Computed values

At the PBEsol level, TiCs2Cl3Br3 (R3m) shows a volume per atom of 31.6 Å^3/atom.

At the PBEsol level, NiCu3 (Pm-3m) shows a volume per atom of 11.0 Å^3/atom.

According to PBE+U, cubic SrTiO3 (Pm-3m) has a volume per atom of 12.3 Å^3/atom. In experiments on it, the volume is 11.91 Å³/atom (diffraction).

At the PBEsol level, In3ScSi4O14 (C2) shows a volume per atom of 11.9 Å^3/atom.

According to LDA, VZr6Te2 (P-62m) has a volume per atom of 20.5 Å^3/atom.

At the PBE level, GeC7 (Amm2) shows a volume per atom of 7.3 Å^3/atom.

At the revTPSS level, L10 PdNi (P4/mmm) shows a volume per atom of 12.6 Å^3/atom.

At the MACE-MPA-0 (machine-learned potential) level, Co3RhAg2Cu2 (P1) shows a volume per atom of 13.5 Å^3/atom.

At the PET-MAD-S 1.6 (machine-learned potential) level, PtAg2Au3 (P4mm) shows a volume per atom of 17.2 Å^3/atom.

According to PBEsol, Ti3GeO8 (C2/m) has a volume per atom of 10.1 Å^3/atom.

According to PET-OMat-S (machine-learned potential), PtCoB (Fmmm) (remark: doubtful: it relaxed to a cell whose proportions differ from the given one's by over 8%) has a volume per atom of 10.9 Å^3/atom.

According to PET-OMAD-S (machine-learned potential), NbAg3Te3S (R3m) has a volume per atom of 29.9 Å^3/atom.

At the r²SCAN+D3(BJ) level, SnZrS4 (P2/m) shows a volume per atom of 23.0 Å^3/atom.

According to EAM (force field), W12TiZr (Cmmm) has a volume per atom of 16.3 Å^3/atom.

According to PET-MAD-S 1.6+D3(BJ) (machine-learned potential), TiZrHf2O8 (I-4) has a volume per atom of 10.9 Å^3/atom.

According to optB88-vdW, Si3C5 (P-43m) has a volume per atom of 9.3 Å^3/atom.

At the GFN1-xTB (tight binding) level, GaAlAs2 (Cm) shows a volume per atom of 22.8 Å^3/atom.

At the PBE level, Al3Hf (Fmmm) shows a volume per atom of 17.2 Å^3/atom.

According to PBE, tetragonal scheelite VBiO4 has a volume per atom of 13.1 Å^3/atom. As measured, VBiO4 (Pbcn) has a volume of 13.51 Å³/atom (diffraction).

At the MACE-MPA-0 (machine-learned potential) level, YScB4 (Immm) shows a volume per atom of 10.9 Å^3/atom.

At the PET-OMat-S (machine-learned potential) level, TiHfSi4 (Amm2) shows a volume per atom of 15.4 Å^3/atom.

At the PBEsol level, hexagonal La2O2S shows a volume per atom of 19.3 Å^3/atom. In experiments on it, the volume is 19.70 Å³/atom (diffraction).

According to PET-OMat-S (machine-learned potential), Cu3Au-type InLa3 has a volume per atom of 32.6 Å^3/atom. In experiments on it, the volume is 32.88 Å³/atom (diffraction).

According to PBEsol+U, TiZrSr2O6 (Fm-3m) has a volume per atom of 12.9 Å^3/atom.